DFT results

1. Zn2SO4 (space group P2/c): HSE06@PBE computed energy gap 3.5 eV
2. wittichenite Cu3BiS3, biaxially strained by -2.4% in the (100) plane: PET-OMAD-S+D3(BJ) (machine-learned potential) strain energy per atom 5.965 meV per atom, mean biaxial stress (tension positive) -2.471 GPa
3. Ba2BiTaO6 (space group Pmm2): HSE06@PBE computed minimum direct band gap 3.387 eV [experimental value: Ba2BiTaO6 (R-3): band gap = 3.2 eV (film, 40 nm, optical absorption)]
4. MnLi (space group Pm-3m), lattice parameters set to MnV values: GGA-PBEsol (remark: without LO-TO splitting) maximum zone-center phonon frequency (no LO-TO splitting) 486 cm⁻¹
5. cubic diamond (C), biaxially strained by +1.5% in the (111) plane: PBE+D4 volume 6 Å³/atom [experimental value: unstrained C (Fd-3m): volume = 5.67 Å³/atom (313 K, diffraction)]
6. LaThW2B8 (space group Amm2): r²SCAN lattice parameter a 3.747 angstrom, b 7.557 angstrom, c 9.719 angstrom, ρ_calc 9.957 g/cc, ⟨d_NN⟩ 2.060 angstrom, distance from boron to the closest atom in its first coordination shell 1.743 angstrom
7. FeGa3 (space group P4_2/mnm), +2% (001) biaxial strain, out-of-plane dimension fixed: RPBE computed energy gap 0.5 eV
8. Mo2RhNiAl4 (space group R-3m): revPBE (remark: doubtful: it includes the strain energy of another functional's geometry) formation energy -0.3 eV per atom